Simulation summary

orthorhombic tungstia (Pbcn)
functional: DFT-r2SCAN
remark: has imaginary modes
high-frequency dielectric constant: 5.30
ionic dielectric constant ε_ion: 84.4
refractive index n: 2.30
refractive index anisotropy (Δn): 0.317
reflectance in the transparent region below the gap: 0.156
electronic polarizability volume: 7.60 Å³ per formula unit
lab value: WO3 (P21/c): electronic permittivity = 5 (300 K), refractive index = 2.3, size of the birefringence = 0.42 (single crystal, 298 K, maximum birefringence, modified Chaulnes method)

PrMnGeO₅ (P1̄)
functional: DFT-HSE06
high-frequency dielectric constant: 4.09
refractive index n: 2.02
refractive index anisotropy (Δn): 0.186
reflectance in the transparent region below the gap: 0.114
electronic polarizability volume: 12.2 Å³ per formula unit

GaAlF6 (R-3)
functional: DFT-r2SCAN
high-frequency dielectric constant: 2.07
ionic dielectric constant ε_ion: 3.30
refractive index n: 1.44
refractive index anisotropy (Δn): 0.004
reflectance in the transparent region below the gap: 0.032
electronic polarizability volume: 5.57 Å³ per formula unit

K₂PbP₄O₁₂ (I4̄)
functional: DFT-r2SCAN
high-frequency dielectric constant: 2.61
ionic dielectric constant ε_ion: 6.97
refractive index n: 1.62
refractive index anisotropy (Δn): 0.006
reflectance in the transparent region below the gap: 0.055
electronic polarizability volume: 23.6 Å³ per formula unit

B-type dysprosium sesquioxide
functional: DFT-r2SCAN
high-frequency dielectric constant: 4.09
ionic dielectric constant ε_ion: 17.2
refractive index n: 2.02
refractive index anisotropy (Δn): 0.041
reflectance in the transparent region below the gap: 0.114
electronic polarizability volume: 8.28 Å³ per formula unit
lab value: refractive index = 2.035 (B, at 589 nm); Dy2O3 (Ia-3): electronic permittivity = 3.42 (optical region, evaporated thin film)

Ba₃GeO₅ (R3m)
functional: DFT-HSE06
high-frequency dielectric constant: 3.23
refractive index n: 1.80
refractive index anisotropy (Δn): 0.005
reflectance in the transparent region below the gap: 0.081
electronic polarizability volume: 17.7 Å³ per formula unit
lab value: Ba3GeO5 (tetragonal): refractive index = 1.91 (at 589 nm, greatest principal value)

SrGaAlS₄ (P4/nbm)
functional: DFT-HSE06
high-frequency dielectric constant: 4.41
refractive index n: 2.10
refractive index anisotropy (Δn): 0.164
reflectance in the transparent region below the gap: 0.126
electronic polarizability volume: 21.2 Å³ per formula unit

CsPd₂F₅ (Imma)
functional: DFT-HSE06
high-frequency dielectric constant: 2.88
refractive index n: 1.70
refractive index anisotropy (Δn): 0.095
reflectance in the transparent region below the gap: 0.067
electronic polarizability volume: 12.6 Å³ per formula unit

Ba₂RhOF₆ (Cc)
functional: DFT-HSE06
high-frequency dielectric constant: 7.99
refractive index n: 2.83
refractive index anisotropy (Δn): 2.706
reflectance in the transparent region below the gap: 0.228
electronic polarizability volume: 25.7 Å³ per formula unit

marcasite-type OsAs₂
functional: DFT-HSE06
high-frequency dielectric constant: 15.6
refractive index n: 3.94
refractive index anisotropy (Δn): 0.450
reflectance in the transparent region below the gap: 0.355
electronic polarizability volume: 10.1 Å³ per formula unit

post-titanite CaGe₂O₅
functional: DFT-HSE06
high-frequency dielectric constant: 3.50
refractive index n: 1.87
refractive index anisotropy (Δn): 0.093
reflectance in the transparent region below the gap: 0.092
electronic polarizability volume: 9.41 Å³ per formula unit

Sr₇Mn₄O₁₂ (P2₁/c)
functional: r2SCAN+U and HSE06
high-frequency dielectric constant: 4.19
ionic dielectric constant ε_ion: 10.4
refractive index n: 2.05
refractive index anisotropy (Δn): 0.121
reflectance in the transparent region below the gap: 0.118
electronic polarizability volume: 41.3 Å³ per formula unit

BaYAlSe₄ (P2₁/m)
functional: DFT-HSE06
high-frequency dielectric constant: 5.68
refractive index n: 2.38
refractive index anisotropy (Δn): 0.087
reflectance in the transparent region below the gap: 0.167
electronic polarizability volume: 28.1 Å³ per formula unit

Cu₂BeSiS₄ (I4̄2m)
functional: DFT-HSE06
high-frequency dielectric constant: 5.92
refractive index n: 2.43
refractive index anisotropy (Δn): 0.104
reflectance in the transparent region below the gap: 0.174
electronic polarizability volume: 19.7 Å³ per formula unit

Bi₄TeS₅ (C2/m)
functional: DFT-HSE06
high-frequency dielectric constant: 16.1
refractive index n: 4.02
refractive index anisotropy (Δn): 0.998
reflectance in the transparent region below the gap: 0.362
electronic polarizability volume: 59.0 Å³ per formula unit

Rb2V3O8 (P4bm)
functional: DFT-HSE06
high-frequency dielectric constant: 3.10
refractive index n: 1.76
refractive index anisotropy (Δn): 0.198
reflectance in the transparent region below the gap: 0.076
electronic polarizability volume: 21.9 Å³ per formula unit

Ca₂LaNbO₆ (R3)
functional: DFT-HSE06
high-frequency dielectric constant: 3.89
refractive index n: 1.97
refractive index anisotropy (Δn): 0.051
reflectance in the transparent region below the gap: 0.107
electronic polarizability volume: 16.8 Å³ per formula unit

CsAuO (I4/mmm)
functional: DFT-HSE06
high-frequency dielectric constant: 3.68
refractive index n: 1.92
refractive index anisotropy (Δn): 0.193
reflectance in the transparent region below the gap: 0.099
electronic polarizability volume: 8.79 Å³ per formula unit

Bi₂RuO₆ (C2/m)
functional: r2SCAN and PBEsol+U
high-frequency dielectric constant: 16.5
refractive index n: 4.06
refractive index anisotropy (Δn): 1.971
reflectance in the transparent region below the gap: 0.365
electronic polarizability volume: 23.8 Å³ per formula unit
highest polar LO phonon frequency: 823 1/cm

WMo2S6 (P-6m2)
functional: r2SCAN and r2SCAN+rVV10
high-frequency dielectric constant: 10.8
ionic dielectric constant ε_ion: 0.06
refractive index n: 3.29
refractive index anisotropy (Δn): 1.484
reflectance in the transparent region below the gap: 0.285
electronic polarizability volume: 30.7 Å³ per formula unit

Na₃AuO₂ (P4₂/mnm)
functional: DFT-HSE06
high-frequency dielectric constant: 2.96
refractive index n: 1.72
refractive index anisotropy (Δn): 0.078
reflectance in the transparent region below the gap: 0.070
electronic polarizability volume: 10.0 Å³ per formula unit

AgScSnS₄ (Imma)
functional: DFT-r2SCAN
high-frequency dielectric constant: 8.24
ionic dielectric constant ε_ion: 6.66
refractive index n: 2.87
refractive index anisotropy (Δn): 0.118
reflectance in the transparent region below the gap: 0.234
electronic polarizability volume: 26.3 Å³ per formula unit

NaCrSe₂ (R3̄m)
functional: DFT-HSE06
high-frequency dielectric constant: 7.49
refractive index n: 2.74
refractive index anisotropy (Δn): 0.671
reflectance in the transparent region below the gap: 0.216
electronic polarizability volume: 13.5 Å³ per formula unit

1T-stannic selenide
functional: DFT-HSE06
high-frequency dielectric constant: 8.70
refractive index n: 2.95
refractive index anisotropy (Δn): 0.477
reflectance in the transparent region below the gap: 0.244
electronic polarizability volume: 13.6 Å³ per formula unit
lab value: electronic permittivity = 10.7 (in the basal plane), refractive index = 2.88 (at 589 nm, least principal value), size of the birefringence = 0.38 (CdI2 type, single crystal, at 1000 nm)